* CuI (P3m1, #156), isolated sheet, 3 layers: r2SCAN calculated smallest direct gap 2.194 eV [expt.: bulk CuI (γ, zincblende, F-43m): band gap 3.12 eV (0 K, direct)]
* wurtzite ZnO (P63mc), (10-10) surface, 5.7 Å film: PBEsol calculated smallest direct gap 1.302 eV [expt.: bulk ZnO (wurtzite, P63mc): band gap 3.4 eV (300 K)]
* SnPt₂S₆ (C2/m, #12): HSE06@PBE calculated smallest direct gap 2.085 eV
* SnSb2Te4 (R-3m), sheet, 2 layers: HSE03 calculated smallest direct gap 0.549 eV
* orthorhombic MgGeN₂ (Pna2₁, #33): PBE calculated smallest direct gap 2.811 eV [expt.: MgGeN2 (Pna21): band gap 4.28 eV (film, optical transmittance)]
* hexagonal La₂O₃ (P3̄m1, #164), (0001) slab, 6.2 Å film: TPSS calculated smallest direct gap 4.130 eV [expt.: La2O3 (C-form, Ia-3): optical gap 5.6 eV (film, onset of strong absorption, UV absorption edge)]
* zinc-blende BP: r²SCAN+D4 calculated smallest direct gap 3.618 eV [expt.: BP (F-43m): smallest direct gap 4.25 eV (film, photo- and electroreflectance)]
* InSbSe3 (R3m), sheet, 2 layers: HSE06@PBE calculated smallest direct gap 1.185 eV [expt.: bulk InSbSe3 (Pnma): band gap 0.92 eV (optical measurement)]
* Zr2SSe3 (Cm), sheet, 1 layer: PBE0@PBE calculated smallest direct gap 2.230 eV
* InGaAlAs₃ (P3m1, #156): PBEsol+D3 calculated smallest direct gap 0.192 eV
* BiSbSeTe₂ (R3m, #160): optB88-vdW calculated smallest direct gap 0.157 eV
* AgInTe₂ (I4̄2d, #122): PBEsol (remark: doubtful: the gap is so narrow that the bands may be crossed or inverted) calculated smallest direct gap 0.077 eV [expt.: smallest direct gap 1.12 eV (300 K, absorption)]
* MgZnHgTe₃ (Imm2, #44), (100) slab, 6.7 Å film: PBE calculated smallest direct gap 1.585 eV
* BAs (P6̄m2, #187), isolated sheet, 2 layers: HSE06@PBE (remark: doubtful: the k-mesh, or the interpolation on it, may be too coarse) calculated smallest direct gap 0.961 eV [expt.: bulk BAs (F-43m): smallest direct gap 4.12 eV (298 K, ellipsometry)]
* ordered InTe₀.₅S₀.₅ (Pmn2₁, #31), (100) slab, 4.2 Å film: HSE06 calculated smallest direct gap 1.804 eV
* rutile MgF₂ (P4₂/mnm, #136), (101) slab, 5.2 Å film: PBE calculated smallest direct gap 5.931 eV [expt.: bulk MgF2 (P42/mnm): band gap 12.2 eV]
* 2H-SiC, (112̄0) slab, 4.6 Å film, hydrogen-capped: r2SCAN calculated smallest direct gap 4.128 eV [expt.: bulk SiC (cubic, F-43m): smallest direct gap 6.0 eV (300 K)]
* InAlO3 (R3m), (11-20) surface, 6.5 Å film: HSE06@PBE calculated smallest direct gap 3.261 eV
* Si-I, (111) slab, 12.6 Å film, hydrogen-capped: HSE06 calculated smallest direct gap 2.390 eV [expt.: bulk Si (diamond, Fd-3m): smallest direct gap 3.4 eV (approximate)]
* InBAlAs3 (Imm2), (100) surface, 3.8 Å film: PBEsol calculated smallest direct gap 0.568 eV
* HfSSe (P3̄m1, #164), isolated sheet, 1 layer: GLLB-SC calculated smallest direct gap 2.505 eV
* GeSb₂Se₂Te₂ (R3m, #160), isolated sheet, 2 layers: r²SCAN+rVV10 (remark: doubtful: the gap is so narrow that the bands may be crossed or inverted) calculated smallest direct gap 0.158 eV
* ordered In₀.₅Ga₀.₅N (R3m, #160), (112̄0) slab, 6.8 Å film: vdW-DF-cx calculated smallest direct gap 1.052 eV [expt.: In0.5Ga0.5N (alloy, wurtzite, P63mc): band gap 1.75 eV (film, 295 K, optical absorption)]
* ordered Cd₀.₇₅Hg₀.₂₅Te (Cm, #8): LDA calculated smallest direct gap 0.205 eV [expt.: Cd0.75Hg0.25Te (alloy, F-43m): optical gap 1.03 eV (film, electrodeposited, annealed at 300 C, optical absorption)]
* ordered NbAs₀.₅P₀.₅ (Imm2, #44), (010) slab, 3.4 Å film: PBEsol (remark: doubtful: the gap is so narrow that the bands may be crossed or inverted) calculated smallest direct gap 0.074 eV
* tetragonal AgGaS₂: HSE06@PBE calculated smallest direct gap 2.034 eV [expt.: band gap 2.7 eV (77 K, photoluminescence excitation)]
* ordered In₀.₅Ga₀.₅Sb (P3m1, #156), (112̄0) slab, 4.5 Å film: r²SCAN+rVV10 calculated smallest direct gap 1.465 eV [expt.: bulk In0.5Ga0.5Sb (alloy, F-43m): band gap 0.34 eV]
* Cd₂HgSSe₂ (Imm2, #44), (100) slab, 4.3 Å film: PBEsol calculated smallest direct gap 1.543 eV
* CdZnS2 (R3m): PBE calculated smallest direct gap 1.425 eV
* Ga₃PAs₂ (I4̄m2, #119), (100) slab, 5.9 Å film: HSE06@PBE calculated smallest direct gap 1.438 eV
* Ga₃AlP₂As₂ (Cm, #8), (010) slab, 5.9 Å film: HSE06@PBE calculated smallest direct gap 1.146 eV
* CuPt-ordered GaAlAs2 (R3m), (11-20) surface, 6.1 Å film: HSE06@PBE calculated smallest direct gap 1.114 eV